DFT results

With HSE06@PBE, we obtain for orthorhombic tridymite (O₂Si) (C222₁, No. 20) a computed band gap of 7.46 eV. When O2Si (amorphous, fused silica) is measured, the band gap is 9.0 eV (298 K).

With DFT (LDA), we obtain for orthorhombic AlNbO₄(010) surface (Cmmm, No. 65) (9.7 Å film) a computed band gap of 1.42 eV.

Calculations on monoclinic N₃Nb₃PTa (Pm, No. 6) with revTPSS yield a computed band gap of 0.00 eV.

With HSE06@PBE, we obtain for orthorhombic GaNbO₄(010) surface (Cmmm, No. 65) (13.4 Å film) a computed band gap of 3.83 eV.

With PBE+D3, we obtain for a 2D slab of rhombohedral CdCl₂ (R-3m, No. 166) (1 layer) a computed band gap of 4.01 eV. Experimentally, bulk CdCl2 (R-3m) has a band gap of 6.4 eV (single crystal, near-normal-incidence reflectance).

With PBEsol+D3(BJ), we obtain for cubic AlSb a computed band gap of 1.09 eV. When AlSb (F-43m) is measured, the band gap is 1.6 eV (zincblende, 0 K).

Calculations on a 2D slab of 1T-S₂Sn (4 layers) with PBEsol+D3(BJ) yield a computed band gap of 1.31 eV. When S2Sn (P-3m1) is measured, the band gap is 2.27 eV (monolayer).

Calculations on rhombohedral Si₃Sn(11-20) surface (R3m, No. 160) (6.1 Å film, hydrogen-capped) with hybrid DFT (HSE06) yield a computed band gap of 2.12 eV.

With HSE06@PBE, we obtain for a 2D slab of hexagonal BP (P-6m2, No. 187) (1 layer) a computed band gap of 1.38 eV. Experiment gives bulk BP (phase not stated) a band gap of 2.1 eV (approximate value).

With DFT (PBEsol), we obtain for rhombohedral CoLu₂PtSb₂ (R3m, No. 160) a computed band gap of 0.00 eV.

With hybrid DFT (HSE06), we obtain for HfZrTi2O8 (Pmmm) a computed band gap of 3.25 eV.

Calculations on a 2D slab of rhombohedral InSe (R3m, No. 160) (1 layer) with HSE06@PBE yield a computed band gap of 2.38 eV. Experiment gives InSe (R3m) a band gap of 1.47 eV (nanostructure, 5 layers, 300 K, Photoluminescence).

With vdW-DF-cx, we obtain for the (010) surface of MgZnO2 (C2/m) (4.5 Å film) a computed band gap of 0.23 eV. In experiments on Mg0.5Zn0.5O (alloy), the band gap is 4.5 eV (film, metastable solid solution).

With DFT (r2SCAN), we obtain for CrB-type CaSi (Cmcm) a computed band gap of 0.00 eV.

Calculations on a sheet of Al3In2GaSe6 with HSE03 yield a computed band gap of 2.67 eV.

With DFT (PBE), we obtain for orthorhombic HfO₁₂Pb₄TiZr₂ (Amm2, No. 38) a computed band gap of 2.31 eV.

With DFT (PBEsol), we obtain for monoclinic Al₄Mg(001) surface (C2/m, No. 12) (12.5 Å film) a computed band gap of 0.00 eV.

Calculations on HfSnW2O10 (Pm) with r²SCANh yield a computed band gap of 2.70 eV.

Calculations on CuPt-ordered AsGa₂P(11-20) surface (R3m, No. 160) (5.9 Å film) with PBE0@PBE yield a computed band gap of 1.50 eV. When bulk AsGa2P (alloy, F-43m) is measured, the band gap is 2.0 eV (300 K).

With DFT (LDA), we obtain for Pb3SSeTe (P3m1) a computed band gap of 0.20 eV.

Calculations on the (10-10) surface of wurtzite CdS (P63mc) (7.3 Å film) with revPBE yield a computed band gap of 1.73 eV. Experiment gives bulk CdS (hexagonal, P63mc) a band gap of 2.42 eV.

With WC, we obtain for γ-Si3N4 (Fd-3m) a computed band gap of 3.34 eV. In the lab, it shows a band gap of 4.8 eV (cubic spinel, powder, soft X-ray absorption and emission spectroscopy).

Calculations on a slab cut parallel to the (100) plane of HfSi₂Ti (about 7 Å thick (on the ordered crystal's own axes), with W for the outermost Ti) with DFT (PBEsol) yield a computed band gap of 0.00 eV.

Calculations on akimotoite (MgSiO3) (R-3) with HSEsol yield a computed band gap of 8.36 eV. Experimentally, MgSiO3 (enstatite, Pbca) has a band gap of 8.8 eV (300 K, normal-incidence specular reflectance).